First-principles data

* cubic Hf3N4 (I-43d): SCAN lattice parameter along the a axis 6.671 Å; vs experiment: a = 6.702 Å (powder)
* perovskite MgNi₃C: BLYP lattice parameter along the a axis 3.867 Å; vs experiment: a = 3.812 Å (cubic anti-perovskite)
* Pb₂Nb₂O₃(SeO₃)₄ (C2/c, no. 15): r²SCAN+rVV10 lattice parameter along the a axis 26.543 Å, lattice parameter b 6.976 Å, cell parameter along the c axis 7.647 Å, beta 94.26 degrees
* CsErZnSe₃ (Cmcm, no. 63): optB88-vdW lattice parameter along the a axis 4.132 Å, lattice parameter b 15.823 Å, cell parameter along the c axis 10.863 Å; vs experiment: a = 4.117, b = 15.816, c = 10.857 Å (153 K, diffraction, on the paper's own axes)
* ytterbium(II) chloride (YbCl₂) (Pbca, no. 61): r²SCAN+D3 lattice parameter along the a axis 6.597 Å, lattice parameter b 12.859 Å, cell parameter along the c axis 6.868 Å; vs experiment: a = 6.7, b = 13.18, c = 6.96 Å (diffraction, on the paper's own axes)
* α-germanium telluride: PBE lattice parameter along the a axis 4.226 Å, cell parameter along the c axis 10.923 Å; vs experiment: a = 4.156, c = 10.663 Å (rhombohedral)
* L12 FeNi₃ (Pm-3m, no. 221): BEEF-vdW lattice parameter along the a axis 3.570 Å; vs experiment: a = 3.545 Å (AuCu3 I type (L1_2))
* Ba₂YInSe₅ (Cmc2₁, no. 36): PBEsol lattice parameter along the a axis 4.243 Å, lattice parameter b 18.605 Å, cell parameter along the c axis 13.184 Å; vs experiment: a = 4.252, b = 18.74, c = 13.271 Å (153 K, diffraction, on the paper's own axes)
* LaNiC2 (Amm2): r²SCAN+D4 lattice parameter along the a axis 3.993 Å, lattice parameter b 4.528 Å, cell parameter along the c axis 6.101 Å; vs experiment: a = 3.957, b = 4.561, c = 6.199 Å (orthorhombic CeNiC2 type, 300 K, neutron powder diffraction, on the paper's own axes)
* Ni₂MnGa (Fm-3m, no. 225): r2SCAN lattice parameter along the a axis 5.769 Å; vs experiment: a = 5.83 Å (L2_1 Heusler)
* CoPt3 (Pm-3m): optB86b-vdW lattice parameter along the a axis 3.859 Å; vs experiment: a = 3.83 Å (cP4)
* double perovskite tricalcium tungstate: r²SCAN+D4 lattice parameter along the a axis 5.514 Å, lattice parameter b 5.801 Å, cell parameter along the c axis 9.666 Å, beta 124.47 degrees; vs experiment: a = 5.54, b = 5.79 Å (powder XRD, on the paper's own axes)
* β-brass (CuZn): r2SCAN lattice parameter along the a axis 2.919 Å; vs experiment: a = 2.94 Å (β', B2, phase below 450 °C)
* BaTiSi3O9 (P-6c2): revPBE lattice parameter along the a axis 6.765 Å, cell parameter along the c axis 9.936 Å; vs experiment: a = 6.643, c = 9.757 Å (benitoite)
* Ag2VI3O11 (Pbca): HSE06+D3 lattice parameter along the a axis 7.022 Å, lattice parameter b 34.744 Å, cell parameter along the c axis 7.783 Å
* Ni3S4 (Fd-3m): r2SCAN lattice parameter along the a axis 9.422 Å; vs experiment: a = 9.48 Å
* calcium ferrite-type strontium indate: AM05 lattice parameter along the a axis 9.833 Å, lattice parameter b 3.277 Å, cell parameter along the c axis 11.524 Å; vs experiment: a = 9.809, b = 3.265, c = 11.449 Å (diffraction, on the paper's own axes)
* PdGa (P213): vdW-DF-cx lattice parameter along the a axis 4.895 Å; vs experiment: a = 4.896 Å (cubic P2_13, single crystal, single-crystal X-ray diffraction)
* dhcp lanthanum (P6₃/mmc, no. 194): RPBE lattice parameter along the a axis 3.832 Å, cell parameter along the c axis 12.306 Å; vs experiment: a = 3.77, c = 12.131 Å (hexagonal, ABAC stacking, 293 K)
* CsCuZrS₃ (Cmcm, no. 63): vdW-DF2 lattice parameter along the a axis 3.905 Å, lattice parameter b 15.748 Å, cell parameter along the c axis 10.140 Å; vs experiment: a = 3.781 Å (single crystal, 293 K, single-crystal X-ray diffraction, on the paper's own axes)
* rocksalt ytterbium phosphide: PBE lattice parameter along the a axis 5.615 Å; vs experiment: a = 5.555 Å (NaCl type)
* SrMgSnSe4 (Fdd2): rev-vdW-DF2 lattice parameter along the a axis 21.810 Å, lattice parameter b 21.974 Å, cell parameter along the c axis 13.462 Å; vs experiment: a = 21.76, b = 21.858, c = 13.406 Å (293 K, diffraction, on the paper's own axes)
* K₄Ge(P₂S₆)₂ (C2/c, no. 15): revTPSS lattice parameter along the a axis 12.529 Å, lattice parameter b 8.093 Å, cell parameter along the c axis 23.564 Å, beta 101.14 degrees
* Cs2AgSbCl6 double perovskite (Fm-3m): LAK lattice parameter along the a axis 10.802 Å; vs experiment: a = 10.713 Å (powder X-ray diffraction)